Computed values

## ordered Hf0.25Ti0.75O2 (space group C222)
GFN1-xTB (tight binding) results
remark: doubtful
conduction-band effective mass: 1.19 m_e

## ordered In0.5Al0.5 (space group R-3m)
RPBE results
electronic DOS in a window of about ±0.2 eV centered on the Fermi energy: 0.438 states/eV per atom
Fermi-surface average of vF: 13.75 10⁵ m/s

## ordered Mg0.75Zn0.25O (space group P4/mmm)
DFT (PBE) results
remark: doubtful: it includes the strain energy of another functional's geometry
total energy with respect to the Cmmm structure: -0.11 meV atom⁻¹

## BaPbZr2O6 (space group I4mm), under biaxial strain of +1.6% in the (001) plane
DFT (PBEsol) results
relative change in the (001) interplanar spacing: -1.039 %

## V2Sn3S8Se2 (space group P3m1), under biaxial strain of -1.5% in the (0001) plane
PBE+D3(BJ) results
volume: 20.4 Å3/atom

## Ba2Au3Sb3O8 (space group R32)
SevenNet-0 (machine-learned potential) results
ΔHf: -1.06 eV per atom

## ordered YSc0.5In0.5N2 (space group P2/m)
DFT (PBEsol) results
remark: doubtful
static dielectric constant ε0: 62.8

## InGa3Se2S2 (space group P3m1)
PBE0@PBE results
calculated lowest direct bandgap: 2.394 eV

## In2Ga2Se3Te (space group P3m1)
PET-MAD-S 1.6+D3(BJ) (machine-learned potential) results
incompressibility: 29 GPa

## La2Ni9Si6 (space group P6/mmm)
DFT (PBE) results
ΔHf: -0.50 eV per atom

## calcium fluoride (space group Fm-3m), uniaxially strained by -0.75% along [110]
PET-OMAD-S (machine-learned potential) results
volume: 13.2 Å3/atom
experiment: unstrained CaF2 (Fm-3m): volume = 13.58 Å³/atom (diffraction)

## AlGa2N3 (space group Cc)
GW (G0W0@PBE) results
calculated bandgap: 3.84 eV
experiment: AlGa2N3 (alloy, P63mc): band gap = 4.09 eV (film, photoluminescence peak)

## ordered GeS0.5Se0.5 (space group Pmc2_1)
r2SCAN+rVV10 results
incompressibility: 30 GPa

## ordered WSe0.5Te1.5 (space group P-6m2), P3m1 ordered phase, 15% dissimilar pairs
r2SCAN+rVV10 results
volume: 24.3 Å3/atom

## AlSnTe2 (space group P4/mmm), on the lattice of InSnTe2
DFT (PBEsol) results
electronic DOS in a window of about ±0.2 eV centered on the Fermi energy: 0.434 states/eV per atom
Fermi-surface average of vF: 5.715 10⁵ m/s

## rutile titanium dioxide (space group P4_2/mnm), under +4.5% shear between [001] and [100]
GFN1-xTB (tight binding) results
orientationally averaged effective hole mass (harmonic average): 0.867 m_e
strain energy: 5.992 meV atom⁻¹
τ: 4.603 GPa
experiment: unstrained TiO2 (anatase, I41/amd): hole mass = 0.8 m_e

## PtCu3Sn4 (space group P2/m), under biaxial strain of -1% in the (010) plane
DFT-LDA results
remark: doubtful
electronic DOS in a window of about ±0.2 eV centered on the Fermi energy: 0.312 states/eV per atom
strain energy: 1.542 meV atom⁻¹

## T′-lanthanum cuprate, uniaxially strained by +0.5% along [100]
PBE+D3 results
strain energy: 0.165 meV atom⁻¹
stress along the uniaxial loading direction (positive for tension): 0.724 GPa

## ordered In0.5Ga0.5Se0.5Te0.5 (space group C2)
rSCAN results
remark: doubtful: it includes the strain energy of another functional's geometry
ΔHf: -0.41 eV per atom

## ordered GeS0.75Se1.25 (space group C2), under biaxial strain of +2% in the (001) plane
optB88-vdW results
remark: doubtful
conduction-band effective mass: 0.83 m_e

## Gd3AlB (space group Pm-3m)
DFT (PBE) results
magnetization M: 4.34 μ_B/atom

## GaAl2As3 (space group I-4m2)
PBEsol+D3(BJ) results
remark: doubtful
conduction-band effective mass: 0.31 m_e

## cesium silver antimony iodide (space group Fm-3m)
DFT (PBEsol) results
volume: 41.3 Å3/atom

## CrTiCN (space group Pmmm), under +3% shear between [010] and [001]
DFT-LDA results
magnetization M: 0.00 μ_B/atom

## TaSi5C3Ge3 (space group P3m1)
DFT (PBE) results
electronic DOS in a window of about ±0.4 eV centered on the Fermi energy: 0.267 states/eV per atom

## BBiO4 (space group I-4)
DFT (PBEsol) results
density: 5.708 g cm⁻³
average nearest-neighbour interatomic distance: 1.567 Å
unit cell dimension a: 4.952 Å
c-axis lattice parameter: 6.734 Å
mean bond length between the Bi site and its 4 nearest neighbours: 2.043 Å

## Mg2TiGeO6 (space group R3)
rigid-ion Morse (force field) results
volume: 10.2 Å3/atom

## AlBN2 (space group P-6m2), at 1.5 GPa
MS2 results
orientationally averaged effective hole mass (harmonic average): 1.835 m_e

## NaAuSe (space group P4/nmm)
PBEsol0 results
remark: doubtful: the run may have ended in a false, metastable or unconverged electronic or spin state
calculated bandgap: 0.63 eV

## HfSn2GeO8 (space group Pmmm)
MACE-MPA-0 (machine-learned potential) results
lowest zone-center optical phonon frequency (negative if imaginary): 70.99 1/cm

## Hf2SnGeO8 (space group Cmmm), -1.5% biaxial strain in the (010) plane
r2SCAN meta-GGA results
orientationally averaged effective hole mass (harmonic average): 1.728 m_e

## YScIn2N4 (space group Fmmm), uniaxially strained by +1.5% along [010]
vdW-DF results
conduction-band effective mass: 0.16 m_e